First-principles data

Formula; Space group; lab value; Functional; Energy of formation [eV/atom]
LiAlC; P63mc; -; DFT-r2SCAN; -0.06
Co4Sc3Cr2V3O16; P1; -; DFT-r2SCAN; -2.48
CaTh2N3F; R-3m; -; r²SCAN+rVV10; -2.28
MnCo5N2; Cmmm; -; DFT-r2SCAN; -0.01
La3ThRu6Os2; R-3m; -; DFT-r2SCAN; -0.18
RuPt4; R-3m; -; DFT-r2SCAN; 0.00
Ca3MgRu2Si2; P4/nmm; -; r²SCAN+rVV10; -0.52
Zr7WB16; R-3m; -; DFT-r2SCAN; -0.96
marcasite-type FeSe2; -; formation enthalpy -108.7 kJ/mol (powder, 298.15 K, assessed thermochemical data); r²SCAN+rVV10; -0.34
LiGeSeS; P21/c; -; r²SCAN+D4; -0.75
Au2InAl2Sn; P-4m2; -; DFT-r2SCAN; -0.32
Ca3Pr4C2Br10; P-1; -; r²SCAN+rVV10; -1.78
LiAuSi; F-43m; -; DFT-r2SCAN; -0.25
Ba4La2Cu4Ta2O17; P4/mmm; -; DFT-r2SCAN; -2.58
Os2IrP6; Pnnm; -; DFT-r2SCAN; -0.61
Zn2SnSiN4; Pmn21; -; DFT-HSE06; -0.41
LiSrAlN2; P21/c; -; DFT-r2SCAN; -1.08
Zn2GaO2N; Cmc21; -; DFT-r2SCAN; -1.31
Ba2Bi2O5; P21/m; -; r²SCAN+U; -2.18
Y2RuAl; Fm-3m; -; DFT-r2SCAN; -0.37
AsS3; C2; -; r²SCAN+rVV10; -0.04
Sc2N; I4/m; -; DFT-r2SCAN; -1.24
Rb2CaSiO4; I-4; -; DFT-HSE06; -2.50
PbY8Ta3O21; C2; -; r²SCANh; -3.51